Computed values

crystal	symmetry	case	functional	remark	result	experimental value
rhombohedral HfTiCN	R3m	uniaxial strain ε = +1.5% along [0001]	GGA-PBE	-	volume 11.1 Å³ per atom	-
orthorhombic Al₅Fe₂Ge₅	Cmcm	-	GGA-PBE	-	volume 16.1 Å³ per atom	-
MnS2	Pnma	-	PET-OMat-S (machine-learned potential)	doubtful: it relaxed to a cell whose proportions differ from the given one's by over 8%	volume 17.4 Å³ per atom	MnS2 (Pa-3): volume 18.76 Å³/atom (diffraction)
cubic Pb₃Y	Pm3̄m	-	DFT-LDA	-	bulk modulus 62 GPa	-
ReSTe	P63mc	-	PBE+D3(BJ)	-	elastic constant C33 70.33 GPa; elastic constant C44 21.79 GPa	-
Zn3STe2	P-3m1	-	GGA-PBEsol	-	density of states within about 0.2 eV of the Fermi level 0.353 states/eV per atom	-
rhombohedral Sn₂Pd₂TaSc	R3m	-	GGA-PBEsol	-	calculated band gap 0.46 eV	-
orthorhombic ZnNa₂O₂	Ibam	-	GGA-PBE	-	mean electron effective mass 0.29 electron masses	-
tetragonal TiCuAg₂	P4/mmm	at p = 16 GPa	AM05	-	volume 14.2 Å³ per atom	-
BiSbS₃	-	two-dimensional structure, isotropic in-plane strain of +2.4%	GGA-PBEsol	-	energy relative to the unstrained cell 5.208 meV/atom; mean in-plane stress, positive in tension 1.368 N/m	-
monoclinic PtRuGeSi	P2₁	+1.5% (010) biaxial strain	GGA-PBE	-	energy relative to the unstrained cell 4.281 meV/atom; mean in-plane stress, positive in tension 3.223 GPa	-
KLaHf2Se6	P4/mmm	-	GGA-PBEsol	-	density 6.195 g/cm³; mean distance to the nearest neighbour 2.763 Å; lattice constant a 5.138 Å; lattice constant c 10.24 Å; mean distance from the Se site to its 2 nearest neighbours 2.585 Å	-
monoclinic Al₃Ga₂In₃P₈	Cm	+1.5% (001) biaxial strain	r2SCAN meta-GGA	-	hole mass (harmonic mean over directions) 0.269 m_e; energy relative to the unstrained cell 5.018 meV/atom; mean in-plane stress, positive in tension 2.413 GPa	-
Bi2Te2Se	R3m	-0.8% uniaxial strain along [1-100]	PBE+D3(BJ)	-	lattice constant a 4.285 Å; lattice constant c 29.62 Å; density 7.916 g/cm³; mean distance to the nearest neighbour 3.017 Å; shortest distance from Bi to its first shell of neighbours 2.900 Å; longest distance from Bi to its first shell of neighbours 3.263 Å	unstrained Bi2Te2Se (kawazulite, R-3m): density 8.08 g/cm³ (calculated from X-ray cell)
In3GaSe4	I422	+2.4% biaxial strain in the (110) plane	GGA-PBE	-	volume 29.0 Å³ per atom	-
L12 Ni₃Fe	Pm3̄m	-	MEAM (force field)	-	volume 11.2 Å³ per atom	volume 11.14 Å³/atom (diffraction)
orthorhombic Li₅PS₄Cl₂	Amm2	+0.5% (001) biaxial strain	GGA-PBEsol	-	mean electron effective mass 1.24 electron masses	-
monoclinic GaTl₂YSe₄	P2/m	-	GGA-PBE	doubtful: it includes the strain energy of another functional's geometry	formation energy -0.85 eV per atom	-
monoclinic TiSn₂Pb₃O₉	Pm	-0.8% (001) biaxial strain	HSE03	-	calculated band gap 2.87 eV	-
Zn2SnGeO6	R3	+0.75% biaxial strain in the (10-10) plane	GGA-PBE	-	hole mass (harmonic mean over directions) 2.717 m_e	-
rhombohedral TiMgO₃	R3m	-	r2SCAN meta-GGA	without LO-TO splitting	highest zone-center phonon frequency 736 cm⁻¹	TiMgO3 (R-3): highest zone-centre phonon 714 cm⁻¹ (powder, 293 K, Raman spectroscopy)
hexagonal ordered Ti₀.₅Zr₀.₅C	P6₃mc	-	PET-OMat-S (machine-learned potential)	-	shear modulus (Hill average) 43.32 GPa; Young's modulus (Hill average) 118.5 GPa; elastic constant C11 221.6 GPa; elastic constant C12 189.2 GPa; elastic constant C13 94.20 GPa; elastic constant C33 187.5 GPa	-
trigonal ordered Ga₀.₇₅Al₀.₂₅As	P3m1	+1.5% biaxial (0001) strain at constant perpendicular cell length	GGA-PBEsol	-	mean in-plane stress, positive in tension 2.492 GPa	-
rhombohedral ordered Sc₀.₈In₀.₂N	R3̄m	+1.5% (101̄0) biaxial strain	GGA-PBE	-	strain normal to the (10-10) plane -0.735 %	-